DFT results

At the r²SCAN+D3(BJ) level, AuSn2Sb2 (C222) shows a cell volume per atom of 25.8 Å³ per atom. According to GGA-PBE, Nb2MnSi6 (C222) ((001) biaxial strain, ε = +3%) has a cell length a of 4.771 Å, a b lattice parameter of 8.465 Å, a unit-cell edge length c of 6.446 Å, a crystallographic density Dx of 5.221 g/cm3, a mean nearest-neighbour distance of 2.521 Å and a d_min(Nb–first shell) of 2.564 Å. At the DFT-LDA level, ordered LiCl0.25I0.75 (P3m1) shows an electron band mass of 0.36 m_e. According to rev-vdW-DF2, ordered Sb2Se1.5Te1.5 (P2/m) has a cell volume per atom of 30.9 Å³ per atom. According to GGA-PBEsol, Ti2B (Fd-3m) has a cell volume per atom of 14.1 Å³ per atom. At the r²SCAN level, V3Al2N (P4132) (ε_biax = +3% in the (001) plane, all other strains zero) shows a mean nearest-neighbour distance of 2.222 Å, a d_min(Al–first shell) of 2.486 Å and a distance from aluminum to the furthest atom in its first coordination sphere of 2.904 Å. At the SevenNet-l3i5 (machine-learned potential) level, SnSi11 (P3m1) shows a bulk elastic modulus of 81 GPa. At the MACE-MPA-0 (machine-learned potential) level, CuNi3 (Pm-3m) (at 6 GPa) shows a wavenumber of the lowest-lying optical phonon at the Brillouin zone centre (negative if imaginary) of 189.1 cm^-1. According to GGA-PBE, L12 PdCu3 (Pm-3m) has a near-Fermi-level density of states (DOS, window half-width ≈ 0.2 eV) of 0.373 states/eV per atom, a direction-averaged Drude plasma frequency of 6.813 eV and an orientationally averaged ρλ figure of merit of 8.187 10⁻¹⁶ Ω m². At the PBE+U level, RbEuBr3 (Cmcm) shows a net magnetization of 1.40 μB per atom. At the r²SCAN level, fluorite-type LaH2 shows a cell volume per atom of 15.2 Å³ per atom. Experimentally, it has a volume of 15.17 Å³/atom (diffraction). According to r²SCAN, AlGaO3 (R3c) (+2.4% biaxial strain in the (0001) plane) has an electron band mass of 0.33 m_e. At the r²SCAN level, PbBiFeTiO6 (Imm2) (-0.5% biaxial strain in the (100) plane) shows a cell length a of 5.400 Å, a b lattice parameter of 5.368 Å, a unit-cell edge length c of 9.126 Å, a crystallographic density Dx of 7.732 g/cm3, a mean nearest-neighbour distance of 1.980 Å and a d_min(Pb–first shell) of 2.516 Å. According to GGA-PBEsol, Tl2CO3 (P63/mcm) has a formation energy from the elements of -1.10 eV/atom. In experiments on Tl2CO3 (C2/m), the formation enthalpy is -1.209 eV/atom (298 K). At the GGA-PBE level, MgPb2S2Se (Immm) (-2.4% biaxial strain in the (001) plane) shows a cell volume per atom of 24.2 Å³ per atom. According to GGA-PBE, ordered Cd0.5Hg0.5Se (P-4m2) ((001) biaxial strain, ε = +0.5%) has a strain energy of 0.143 meV/atom and a mean in-plane stress σ∥ (positive = tensile) of 0.159 GPa.